First-principles data

Within PET-MAD-S 1.6 (machine-learned potential), rhombohedral GaP (R-3m) is found to have a B0 of 77 GPa. In experiments on GaP (F-43m), the bulk modulus is 88.7 GPa.
trigonal ordered In0.75Ga0.25Se (P3m1) was studied in PET-OMat-S+D3(BJ) (machine-learned potential), where its B0 equals 28 GPa.
Within PET-OMAD-S (machine-learned potential), monoclinic ordered SnS0.25Se0.25Te0.5 (C2/m) is found to have a B0 of 49 GPa.
Within PET-OMAD-S (machine-learned potential), tetragonal MgScSe2I (I-4m2) is found to have a B0 of 42 GPa.